[hybrid DFT (HSE06)] K2TeO3 [P-3]: calculated least direct gap = 4.98 eV
[hybrid DFT (HSE06)] M'-YTaO4: calculated least direct gap = 6.12 eV [measured: YTaO4 (C2/c): band gap = 5.0 eV (transmittance)]
[DFT (r2SCAN)] BaCu2O2 [Fmmm]: calculated least direct gap = 0.89 eV
[hybrid DFT (HSE06)] chalcopyrite AgAlSe2: calculated least direct gap = 2.30 eV, density = 4.90 g/cm³, energy above competing phases = -75 meV/atom [measured: band gap = 2.55 eV, density = 5.07 g/cm³ (chalcopyrite, X-ray)]
[hybrid DFT (HSE06)] Cs3NaO2 [R-3m]: calculated least direct gap = 2.18 eV
[hybrid DFT (HSE06)] SrPtSe2 [P4/mbm]: calculated least direct gap = 2.22 eV
[hybrid DFT (HSE06)] LiBiSe2 [I4_1/amd]: calculated least direct gap = 1.03 eV
[r2SCAN+rVV10] Ta3O7F [Amm2]: calculated least direct gap = 1.80 eV
[hybrid DFT (HSE06)] LiI·H2O [Pmma]: calculated least direct gap = 5.01 eV
[DFT (r2SCAN)] AgNO3·H2O [C2]: calculated least direct gap = 2.53 eV
[hybrid DFT (HSE06)] K2PdI4 [P4/mmm]: calculated least direct gap = 2.02 eV
[hybrid DFT (HSE06)] BrF5 [Cmc2_1]: calculated least direct gap = 5.40 eV